PtHfO4 (P2/c)
functional: HSE
computed E_g (direct): 2.97 eV

trigonal yttrium oxytelluride (Y2O2Te) (#164)
functional: HSE
computed E_g (direct): 1.62 eV
computed E_g (with SOC): 1.19 eV

triclinic Na4TeO5 (#2)
functional: HSE
computed E_g (direct): 4.16 eV

β-cristobalite SiO2 (I-42d)
functional: HSE
computed E_g (direct): 7.59 eV
theoretical density: 2.16 g/cm^3
ΔE vs. competing phases: -376 meV atom⁻¹
lab value: SiO2 (P42/mnm): optical gap 8.75 eV (single crystal, 290 K, optical absorption threshold); SiO2 (γ-tridymite (orthorhombic)): density 2.26 g/cm³ (293 K)

BaZn3GeN4 (Cm)
functional: HSE
computed E_g (direct): 2.12 eV

rhombohedral trifluoroamine oxide (NOF3) (#160)
functional: HSE
computed E_g (direct): 8.02 eV

tetragonal zirconium titanate (ZrTiO4) (#141)
functional: r2SCAN+U
computed E_g (direct): 4.02 eV
lab value: ZrTiO4 (alloy, Pbcn): band gap 3.65 eV (diffuse reflectance at room temperature)

CaNb2O4 (Pbcm)
functional: HSE
computed E_g (direct): 2.35 eV